Computed values

Q: What does r²SCAN give for KVO2 (R-3m)?
A: The total magnetic moment per atom is 0.0 μB/atom.

Q: What does r2SCAN+rVV10 give for K2Sr3O4 (R-3m)?
A: The elastic shear modulus is 26 GPa and the E is 63 GPa.

Task: estimate the r2SCAN+rVV10 result for Ni2Cu4InSb (P-4m2).
Answer: density ρ 9.49 g/cm^3, energy relative to competing phases 127 meV atom⁻¹, atomization energy per atom 3.98 eV atom⁻¹ and density of states at the Fermi level 0.36 per eV per atom

Q: What does r²SCAN give for ordered W2Ge0.5Si2.5 (Pmma)?
A: The elastic shear modulus is 191 GPa and the E is 451 GPa.

Q: What does r²SCAN give for CsYTe2 (R-3m)?
A: The elastic shear modulus is 17 GPa and the E is 43 GPa.

Q: What does r2SCAN+rVV10 give for Ba2Ag2ThTe5 (C2/m) (elements: metals)?
A: The minimum swap energy ΔE_swap over pairs of unlike atoms is 1.04 eV.

Q: What does r²SCAN give for BeGa23Nb5PO48 (Cm) (remark: the magnetic order is undecided)?
A: The maximum atomic magnetic moment μ_max is 0.19 μB, the magnetization is 0.01 T and the energy by which FM order is favored over the best competing order is 0.0 meV per magnetic atom.

Q: What does r²SCAN give for Mn3Co2Te (Cmcm)?
A: The elastic shear modulus is 52 GPa and the E is 132 GPa.

Q: What does HSE give for Cu4Si4As4SeS3 (R3m)?
A: The calculated electronic band gap is 0.9 eV.

Q: What does band alignment (HSE06, as a correction to r2SCAN+rVV10) give for the (012) surface of Cs2AgCl3 (Pnma) (against: InP) (remark: about 0.5 eV more on a face of like energy)?
A: The HSE06 hole injection barrier from InP at the lowest-energy surface is 0.79 eV and the minimum band offset relative to InP (HSE06) is 0.79 eV.

Task: estimate the r²SCAN result for the (110) surface of Sr2TaN3 (Cmcm).
Answer: γ_surf 1.0 J/m2

Task: estimate the r²SCAN result for TiTa3Si2 (Cmmm).
Answer: total magnetic moment per atom 0.0 μB/atom

Task: estimate the r2SCAN+rVV10, averaged at 300 K result for InGa3(BO3)4 (C2/c).
Answer: ⟨m_h*⟩ 5.20 m_e

Q: What does r2SCAN+rVV10 give for CsK3MgBr6 (R-3c)?
A: The atomic volume is 34 Å³/atom.

Q: What does HSE give for La3ThO6I (C2/m)?
A: The calculated minimum direct band gap is 4.28 eV.

Q: What does r²SCAN give for the Al4BiSb3(102) surface (I-42m)?
A: The r²SCAN ΔE_ads(N) is 0.31 eV.

Task: estimate the r²SCAN result for Ti2V4C5 (C2/m).
Answer: bulk modulus 236 GPa

Q: What does r²SCAN give for ThRu2Ge2 (I4/mmm)?
A: The atomic volume is 18 Å³/atom.

Task: estimate the r2SCAN+rVV10 result for Sr2CuSiI (P63/mmc).
Answer: density ρ 4.60 g/cm^3, energy relative to competing phases -80 meV atom⁻¹ and atomization energy per atom 3.82 eV atom⁻¹

Task: estimate the r2SCAN+D4 result for the ScSe2(11-22) surface (P-3m1).
Answer: γ_surf 0.3 J/m2

Task: estimate the a fit to the RPA's screening (on r2SCAN's bands) result for LiBaMgInSe4 (I-4).
Answer: inverse screening length μ 1.16 Å⁻¹

Q: What does r2SCAN+U give for Rb2CoTe3O12 (P-1)?
A: The ΔE_f is -1.3 eV atom⁻¹.

Q: What does HSE06+D3 give for 15R-ZnS (R3m)?
A: The ΔE_f is -1.0 eV atom⁻¹.
Measurements on ZnS (F-43m) find a formation enthalpy of -1.068 eV/atom.

Q: What does r2SCAN+rVV10 give for ordered Sn0.5Ge0.5F3 (P1)?
A: The ΔE_f is -2.6 eV atom⁻¹.